DFT results

monoclinic HgCd₃TeS₃ [Cm] / SevenNet-l3i5 (machine-learned potential) / formation energy from the elements -0.45 eV per atom
rhombohedral FeCl₂ [R3̄m], two-dimensional crystal, 3 ML / DFT (LDA) / average DOS within approximately ±0.2 eV of the Fermi level 0.833 states/eV per atom / spin polarization ratio near the Fermi energy -100 % / maximum atom-resolved spin moment 3.482 Bohr magnetons
BiCrS2Br2 [Pmm2], sheet, 1 layer / rev-vdW-DF2 / average DOS within approximately ±0.2 eV of the Fermi level 0.222 states/eV per atom / spin polarization ratio near the Fermi energy 99.99 % / maximum atom-resolved spin moment 2.951 Bohr magnetons
rhombohedral Pb₅S₃SeTe [R3m], (112̄0) slab, film 8.6 angstroms in thickness / HSEsol / calculated band gap Eg 1.67 eV
Ta4N5 [I4/m] / DFT-PBE / average DOS within approximately ±0.2 eV of the Fermi level 0.176 states/eV per atom
monoclinic Ti₃NbO₈ [P2/m], V_O× defect (site 3 of 4), 24 atoms per supercell / GFN1-xTB (tight binding) / average DOS within approximately ±0.4 eV of the Fermi level 0.288 states/eV per atom
trigonal WTiC [P3m1], (112̄0) slab, film 4.5 angstroms in thickness / DFT-PBEsol (remark: doubtful: it includes the strain energy of another functional's geometry) / specific surface energy 3.49 J/m²
trigonal TaSi₃C₄ [P3m1], (112̄0) slab, film 7.8 angstroms in thickness / DFT (r2SCAN) / vacuum work function 4.25 eV
tetragonal Al₄GaAs₅ [I4̄], (100) slab, film 9.0 angstroms in thickness / DFT-PBE / electron affinity (EA) 4.35 eV
L12 Pt₃Mn [Pm3̄m], Au_Mn defect, 1 in every 8 substituted / vdW-DF-cx (remark: doubtful: it includes the strain energy of another functional's geometry) / energy of substitution 1.60 eV
tetragonal TaNbC₂ [P4/mmm] / DFT-PBE / average DOS within approximately ±0.2 eV of the Fermi level 0.345 states/eV per atom / average Fermi velocity 8.487 10⁵ m/s
monoclinic HgCd₅Se₃Te₃ [Cm] / PET-OMat-S+D3(BJ) (machine-learned potential) / bulk modulus B 42 GPa
orthorhombic SnHgTi₂ [Pmmm], (110) slab, film 9.7 angstroms in thickness / revPBE (remark: doubtful: it includes the strain energy of another functional's geometry) / specific surface energy 0.84 J/m²
β-GaAlO3 [C2/m], (100) surface, 11.9 Å film / DFT (r2SCAN) / calculated band gap Eg 4.09 eV [lab value: GaAlO3 (alloy, R-3c): band gap 6.45 eV (film, XPS energy-loss onset)]
orthorhombic ZnFe₂LiAs₂ [Pmma], (110) slab, film 3.8 angstroms in thickness / rVV10 (remark: doubtful) / average DOS within approximately ±0.2 eV of the Fermi level 1.057 states/eV per atom
hexagonal ReB₂, Oᵢ× defect, 24-atom simulation cell, Re-rich chemical potentials / DFT (LDA) (remark: doubtful: it includes the strain energy of another functional's geometry) / energy of formation 2.47 eV
BaHCl, thin film exposing the (100) face, with a thickness of about 9 Å / DFT-PBEsol / lattice parameter a 4.344 Å / unit-cell parameter b 7.092 Å / vertical distance between the top and bottom atoms 6.546 Å
InGaSSe [R3m], sheet, 1 layer / HSE06@PBE / calculated band gap Eg 2.67 eV
monoclinic Bi₄CdCaO₁₂ [Pm], V_O× defect (site 6 of 8), 36 atoms per supercell / DFT (r2SCAN) / calculated width of the largest electronic gap close to EF 0.605 eV / calculated ε(lowest unoccupied) − ε(highest occupied) 0.605 eV
zircon-type HfSiO₄, (110) slab, film 7.0 angstroms in thickness / DFT-PBEsol / ionization potential (IP) 7.87 eV
SiO₂, thin film exposing the (100) face, with a thickness of about 8 Å / DFT-PBEsol / electron affinity (EA) 4.12 eV
hexagonal MoSeTe [P6̄m2], Cl_Se defect, 1 in every 8 substituted / DFT (LDA) (remark: doubtful: it includes the strain energy of another functional's geometry) / energy of substitution 0.51 eV
ScS, thin film exposing the (110) face, with a thickness of about 11 Å / DFT-PBE / average DOS within approximately ±0.2 eV of the Fermi level 0.475 states/eV per atom
trigonal Al₂InP₃ [P3m1] / DFT (r2SCAN) / average volume per atom 22.1 A^3/atom